First-principles data

We ran r²SCAN on hexagonal KZnSb [P6̄m2, hexagonal] and found that its cell volume per atom is 31.5 Å^3/atom. When KZnSb (P63/mmc) is measured, the volume is 31.24 Å³/atom (diffraction). We ran derived from AMSET without the carriers' screening of phonons (r2SCAN's bands fitted to HSE06's, with spin-orbit coupling), and from the phonons' Boltzmann equation (r2SCAN) on orthorhombic MgZn₂O₃ [Cmc2₁, orthorhombic] and found that its maximum p-type thermoelectric figure of merit at 900 K (κ_L scaled from 300 K) is 0.060. We ran r²SCAN on orthorhombic Fe₅GaGe₂ [Cmcm, orthorhombic] and found that its density ρ is 7.91 g/cm³, its formation energy with respect to competing phases is 108 meV atom⁻¹, its cohesion energy is 4.22 eV/atom and its DOS(E_F) is 0.46 per eV per atom. We ran r2SCAN+rVV10 on tetragonal Nd₂CdO₂Se₂ [P4₂/nmc, tetragonal] (remark: 4f levels left out) and found that its calculated energy band gap is 2.53 eV. We ran r2SCAN+U on GdCrF6 [R-3] and found that its cell volume per atom is 15.2 Å^3/atom. We ran GGA-PBEsol on orthorhombic Ca₄Cu [Cmcm, orthorhombic] and found that its cell volume per atom is 33.5 Å^3/atom. When stannite CuZn₂InS₄ [I4̄2m, tetragonal] is calculated with derived from AMSET without the carriers' screening of phonons (r2SCAN's bands fitted to HSE06's, with spin-orbit coupling), and from the phonons' Boltzmann equation (r2SCAN), the ZT_max (n-type, T = 600 K, κ_ph scaled from 300 K) is 0.044. We ran Boltzmann equation in r2SCAN, with Er's mass set to 88.9 on monoclinic Sr₂ErBiO₆ [P2₁/c, monoclinic] (temperature: 300, mass of: Er, mass: 88.9) and found that its r2SCAN Boltzmann-transport lattice thermal conductivity κ_lat at 300 K, averaged over x, y and z, with the mass of one element artificially changed is 3.83 W/mK, its maximum directional κ_L at 300 K from the r2SCAN phonon Boltzmann transport equation with one element's mass modified is 4.13 W/mK, its r2SCAN BTE phonon thermal conductivity κ_ph in the direction of poorest heat conduction at 300 K, with one element assigned a different mass is 3.55 W/mK, its ratio of maximum to minimum directional lattice thermal conductivity at 300 K from the Boltzmann transport equation with r2SCAN and an altered atomic mass for one element is 1.17, its orientationally averaged lattice thermal conductivity κ_l at 300 K with monoisotopic elements and mass substitution on one species (Peierls–Boltzmann equation, r2SCAN) is 3.83 W/mK and its mean relative phonon linewidth at 300 K (BTE, r2SCAN, one element's mass changed) is 2.80 %. When tetragonal ThGeS [I4/mmm, tetragonal] is calculated with r2SCAN+rVV10, the density ρ is 8.37 g/cm³, the formation energy with respect to competing phases is -103 meV atom⁻¹, the cohesion energy is 6.11 eV/atom and the DOS(E_F) is 0.22 per eV per atom. In the lab, ThGeS (tetragonal, P4/nmm) shows a density of 8.32 g/cm³ (powder, directly measured density). We ran rev-vdW-DF2 on orthorhombic In₂SnSe₄ [Cccm, orthorhombic] and found that its cell volume per atom is 28.1 Å^3/atom. We ran isotropic Eliashberg theory in r2SCAN on orthorhombic Pt₂NiGe [Fmmm, orthorhombic] and found that its isotropic Migdal–Eliashberg critical temperature is 0.0 K. We ran derived from displacements and Berry phases for the dielectric response (r2SCAN) on Sr2Mn2O5 [Pbam] and found that its lowest polar phonon frequency is 144 cm^-1. We ran r²SCAN on TiSn7O16 [Immm] and found that its density ρ is 6.61 g/cm³, its formation energy with respect to competing phases is 15 meV atom⁻¹ and its cohesion energy is 5.08 eV/atom. When monoclinic KTaO(P₂O₇) [P2₁/c, monoclinic] is calculated with r²SCAN (remark: without LO-TO splitting), the highest phonon wavenumber at q = 0 (without LO–TO splitting) is 1300 cm^-1. When cubic Sr2Si [Fm-3m] (temperature: 300) is calculated with r²SCAN, the highest principal lattice thermal conductivity (LTC) at 300 K from an r2SCAN phonon BTE calculation is 6.89 W/mK, the mean κ_lat at 300 K with no phonon–isotope scattering (r2SCAN phonon BTE) is 6.95 W/mK, the four-phonon contribution to the total scattering rate of heat-carrying phonons at 300 K (BTE, r2SCAN) is 8.7 %, the phonon mean free path at 50% cumulative lattice thermal conductivity at 300 K (BTE, r2SCAN) is 48.4 nm, the r2SCAN phonon thermal conductivity in the a direction at 300 K from Boltzmann transport theory is 6.89 W/mK and the κ_L along b at 300 K (r2SCAN, phonon BTE) is 6.89 W/mK. We ran r²SCAN on triclinic CuNi₃O₆ [P1̄, triclinic] and found that its bulk modulus is 110 GPa. When C49 HfSi₂ is calculated with r²SCAN, the density ρ is 8.02 g/cm³, the formation energy with respect to competing phases is 12 meV atom⁻¹, the cohesion energy is 5.82 eV/atom and the DOS(E_F) is 0.21 per eV per atom. When HfSi2 (Cmcm) is measured, the density is 8.03 g/cm³ (orthorhombic, theoretical (X-ray) density). We ran r²SCAN on orthorhombic Sc₂NiSi [Amm2, orthorhombic] and found that its magnetization M is 0.00 Bohr magnetons per atom. When orthorhombic Tl₂TiO₃ [Pnma, orthorhombic] is calculated with AMSET without the carriers' screening of phonons (r2SCAN's bands fitted to HSE06's, with spin-orbit coupling), the hole mobility at 300 K (AMSET) is 2 cm²/Vs, the maximum p-type power factor at 300 K from AMSET is 4.2 μW/(cm K²), the thermoelectric power from AMSET for 10¹⁹ holes/cm³ at 300 K is 498 μV/K, the ZT_max (p-type, T = 300 K, κ_ph assumed) is 0.11, the μ_h (AMSET, 300 K, second-best axis) is 2 cm²/Vs and the 1/τ_POP (holes, pure crystal, 300 K) is 257.5 per ps. When monoclinic HgGa₂Se₃ [C2/m, monoclinic] is calculated with r²SCAN, the ε_∞ (r2SCAN) is 7.08. When Na2CuFeO4 [P2/m] is calculated with Boltzmann equation in the hybrid HSE06 (remark: without scattering by spins), the κ_ph anisotropy ratio (max/min, 300 K, HSE06-BTE) is 2.15, the smallest eigenvalue of κ_lat (HSE06, phonon BTE, T = 300 K) is 6.90 W/mK and the HSE06 lattice thermal conductivity κ_lat at 300 K, averaged over x, y and z is 11.78 W/mK. We ran r²SCAN on trigonal Ba₂TeCl₂ [P3̄m1, trigonal] and found that its magnetization M is 0.00 Bohr magnetons per atom. When triclinic Ni₇(PO₄)₆ [P1̄, triclinic] is calculated with Boltzmann equation in r2SCAN+U, the κ_C/(κ_P + κ_C) at T = 300 K (r2SCAN+U phonon BTE) is 22.24 % and the r2SCAN+U BTE mode-averaged phonon linewidth normalized by frequency at 300 K is 2.68 %. When monoclinic TlAgCdTe₃ [Cm, monoclinic] is calculated with r²SCAN, the cell volume per atom is 35.3 Å^3/atom. When alpha-SnS [Pnma] is calculated with HSE06, the calculated direct gap E_g^dir is 1.36 eV. Experiment gives SnS (Pnma) a smallest direct gap of 1.3 eV (orthorhombic, approximate). When LiTa2Se4 [P-3m1] is calculated with r2SCAN+rVV10, the bulk modulus is 58 GPa. When rhombohedral ScSbTe₃ [R3m, rhombohedral] is calculated with HSE06, with r2SCAN's spin-orbit correction, the calculated bandgap of the photodiode absorber is 0.48 eV. When orthorhombic Ca₃Zr₂O₇ [Cmcm, orthorhombic] is calculated with r2SCAN+rVV10, the density ρ is 4.24 g/cm³, the formation energy with respect to competing phases is 66 meV atom⁻¹ and the cohesion energy is 6.74 eV/atom. We ran r²SCAN on monoclinic Mg₅VO₆ [C2/m, monoclinic] and found that its cell volume per atom is 9.4 Å^3/atom. When the (112̄3) face of hexagonal Ta₂V₃Si [P6₃/mmc, hexagonal] is calculated with r²SCAN, the E_surf is 2.91 J/m^2. We ran r²SCAN on cubic UMn [Fd3̄m, cubic] and found that its r²SCAN fraction of the positive part of CTE(300 K) compensated by modes with γ_i < 0 is 0.00 % and its r2SCAN full-QHA average linear CTE at 300 K is 15.9 ×10⁻⁶ K⁻¹. We ran a fit to the RPA's screening (on r2SCAN's bands) on Sr4SiP4 [P-43n] and found that its inverse screening length μ is 1.20 Å⁻¹.